{"compound": "HfZr3CN3", "space_group": "P4mm", "method": "AM05", "density of states within about 0.4 eV of the Fermi level [states/eV per atom]": 0.296}
{"compound": "As4Ga3In", "space_group": "Pm", "system": "neutral missing As atom (V_{As}) (site 3 of 4), calculated in a cell of 32 atoms", "method": "DFT (LDA)", "calculated gap between filled and empty levels [eV]": 0.000}
{"compound": "Cu8Sb", "space_group": "I4/mmm", "system": "neutral H interstitial, 27-atom cell, Cu-rich", "method": "MACE-MPA-0 (machine-learned potential)", "defect formation energy [eV]": 0.22}
{"compound": "Br6Cs2Po", "space_group": "Fm-3m", "system": "Bi substituting for Po (Bi_{Po}), on 1 of 4 sublattice sites", "method": "DFT-r2SCAN", "calculated widest gap near the Fermi level [eV]": 2.389, "calculated gap between filled and empty levels [eV]": 0.000}
{"compound": "BIn2P3", "space_group": "I-4m2", "method": "MACE-MPA-0 (machine-learned potential)", "volume [Å³ per atom]": 20.9}
{"compound": "AgBPt2", "space_group": "P2_1/m", "system": "(1 1 0) facet, 12.5-Å-thick slab", "method": "DFT-HSE06", "remark": "doubtful: it includes the strain energy of another functional's geometry", "surface energy [J/m²]": 1.41}
{"compound": "Ni4Ti3", "space_group": "R-3", "system": "Y substituting for Ti (Y_{Ti}), on 1 of 12 sublattice sites", "method": "DFT-r2SCAN", "density of states within about 0.4 eV of the Fermi level [states/eV per atom]": 0.755}
{"compound": "6H-SZn", "space_group": "P6_3mc", "system": "Te substituting for S (Te_{S}) (site 1 of 3), on 1 of 24 sublattice sites", "method": "DFT-r2SCAN", "lattice constant a [Å]": 3.831, "lattice constant c [Å]": 18.79, "mean distance from the doped site to its 4 nearest neighbours [Å]": 2.544, "change in volume per atom [%]": 1.717}
{"compound": "Ta3Te2", "space_group": "I4/mmm", "method": "PET-OMAD-S (machine-learned potential)", "remark": "doubtful: it includes the strain energy of another functional's geometry", "energy of formation [eV per atom]": -0.28}
{"compound": "beta-Lu2O7Si2", "method": "DD-r²SCANH", "calculated widest gap near the Fermi level [eV]": 8.261, "calculated gap between filled and empty levels [eV]": 8.261, "experiment": "optical gap 7.15 eV (10 K, exciton peak in synchrotron VUV luminescence excitation)"}
{"compound": "S4SnV", "space_group": "P2_1/c", "system": "(0 0 1) facet, 6.2-Å-thick slab", "method": "DFT-HSE06", "ionization potential [eV]": 6.08}
{"compound": "CoTaV", "space_group": "P4/nbm", "method": "DFT-HSE06", "calculated band gap [eV]": 0.00}